Calculated properties

| Crystal | Symmetry | System | Functional | Remark | Result | experimental value |
|---|---|---|---|---|---|---|
| ordered MoS0.75Te1.25 | P3m1 | neutral H in an interstitial position, 36-atom simulation cell | rev-vdW-DF2 | - | largest shift of a host atom 0.078 Å | - |
| LaMnSi2(001) | Cmcm | 8.1 Å thick film | RPBE | - | net magnetic moment 0.62 μB/atom | - |
| NiAs-type NiBi | P63/mmc | Pb replacing Bi, 1-in-16 replacement | LAK | - | density of states within about 0.4 eV of the Fermi level 0.568 states/eV per atom | - |
| ordered W0.5Mo0.5Te2 | Cm | - | DFT (PBEsol) | - | hole mass (harmonic mean over directions) 1.299 m_e | - |
| Ir3In | Pm-3m | Zn replacing In, 1-in-8 replacement | LAK | doubtful: it includes the strain energy of another functional's geometry | substitution energy -0.11 eV | - |
| spinel CdCr2S4 | Fd-3m | - | DFT (PBE) | - | largest spin moment on one atom 2.860 μB | ordered moment 3 μB (normal cubic spinel, single crystal, for Cr, 2 K, SQUID magnetometry) |
| TiS2 | P-3m1 | freestanding sheet, 3-layer stack | PBE+D3(BJ) | - | cleavage energy 0.56 J/m2 | - |
| La2HfTiO7 | Imma | - | r2SCAN meta-GGA | doubtful | hole mass (harmonic mean over directions) 0.671 m_e | - |
| ordered AlAs0.2Sb0.8 | Cm | - | PET-OMAD-S (machine-learned potential) | - | volume 27.8 Å³/atom | - |
| SrCaZn4P4(010) | C2/m | 8.0 Å thick film | r2SCAN meta-GGA | - | electron affinity 2.56 eV | - |
| MgGeNSb | P3m1 | neutral N interstitial, 36-atom cell, from the pure elements | DFT (PBE) | doubtful: it includes the strain energy of another functional's geometry | formation energy 1.06 eV | - |
| nickeline (NiAs) | - | neutral Ni antisite on the As site, 32-atom simulation cell, As-rich chemical potentials | PET-OMAD-S (machine-learned potential) | - | formation energy 2.06 eV | - |
| Ti2NbN3(001) | I4/mmm | 6.4 Å thick film | DFT-LDA | doubtful: it includes the strain energy of another functional's geometry | surface energy 1.96 J/m2 | - |
| TiTaAl4 | Imma | Ge substituting for Al (site 2 of 4), 1 in 16 | DFT (PBE) | - | lattice constant a 3.954 Å; lattice constant b 3.968 Å; lattice constant c 24.60 Å; mean distance from the doped site to its 12 nearest neighbours 2.824 Å; change in volume per atom 0.054 % | - |
| Th2Al | - | (101)-oriented film, thickness: approx. 11 Å | optB86b-vdW | - | work function 3.44 eV | - |
| C49-TiSi2(001) | - | 8.9 Å thick film | DFT (PBEsol) | - | work function 4.55 eV | TiSi2 (Fddd): work function 3.95 eV |